Calculated properties

Compound, Space group, Case, experiment, Theory, Result
InAl2As3, P3m1, -, -, HSE06@PBE, calculated bandgap energy 1.58 eV
SrCaZr2O6, Fm-3m, -, -, GGA-PBEsol, G_H 91.05 GPa; polycrystalline Young's modulus (Hill) 230.8 GPa; elastic constant C11 348.0 GPa; elastic constant C12 74.47 GPa; elastic constant C44 68.97 GPa
ordered Ge0.2Si0.8C, Cm, at 12 GPa, -, PBE+D3(BJ), directionally averaged hole effective mass (harmonic mean) 0.486 m_e
MnFePtNi, P4mm, -, -, DFT-LDA, formation energy from the elements -0.06 eV per atom
Mg3SnS2Te2, P4/mmm, -, -, PET-OMat-S (machine-learned potential), formation energy from the elements -0.79 eV per atom
ScBi2MnO6, R3, -, -, GGA-PBE, formation energy from the elements -1.86 eV per atom
bct elemental tin, I4/mmm, -, "a = 3.182, c = 5.831 Å (diffraction); Sn (white tin, I41/amd): density = 7.3 g/cm³ (293 K)", r²SCAN, unit-cell parameter a 3.530 angstrom; lattice parameter c 4.378 angstrom; ρ 7.226 g cm⁻³; mean nearest-neighbour distance 3.320 angstrom; shortest Sn–neighbor distance in the first coordination shell 3.320 angstrom; first-shell Sn bond distance (max.) 3.530 angstrom
HfZr3AlN3, P-6m2, -, -, GGA-PBEsol, formation energy from the elements -1.59 eV per atom
CoZnO2, Cm, -1.5% biaxial strain in the (001) plane, -, GGA-PBEsol, unit-cell parameter a 5.387 angstrom; length of lattice vector b 3.135 angstrom; lattice parameter c 5.614 angstrom; ρ 5.771 g cm⁻³; mean nearest-neighbour distance 1.918 angstrom; shortest O–neighbor distance in the first coordination shell 1.895 angstrom
ordered CoGe0.5Si0.5, Pmma, -, -, GGA-PBE, ρ 7.439 g cm⁻³; mean nearest-neighbour distance 2.387 angstrom; unit-cell parameter a 4.467 angstrom; length of lattice vector b 4.466 angstrom; lattice parameter c 4.892 angstrom; average Co-site bond length (6 nearest neighbors) 2.408 angstrom
NaScZn4As4, P2/m, -, -, r²SCAN, bulk modulus B_0 67 GPa
zinc-blende GaN, F-43m, -, "band gap = 3.28 eV (zinc blende, direct)", GW (G0W0@PBE), calculated bandgap energy 2.62 eV
Nb4V2BC4, C2/m, -, -, GGA-PBE, unit-cell parameter a 5.457 angstrom; length of lattice vector b 9.252 angstrom; lattice parameter c 5.461 angstrom; conventional unit cell angle β 110.2 deg
hafnium germanate (HfGeO4), I41md, on the lattice of HfTiO4, -, GGA-PBEsol, calculated lowest direct bandgap 1.532 eV
GeSi5, I-4m2, -1.5% biaxial strain in the (001) plane, -, r²SCAN, mean atomic volume 20.1 A^3/atom
zinc-blende Si0.5Ge0.5, -, at 2 GPa, "Si0.5Ge0.5 (alloy, amorphous): optical gap = 1.43 eV (film, hydrogenated a-Si,Ge:H, about 50 at.% Ge, magnetron sputtered, Tauc plot)", GW (G0W0@PBEsol), calculated bandgap energy 0.96 eV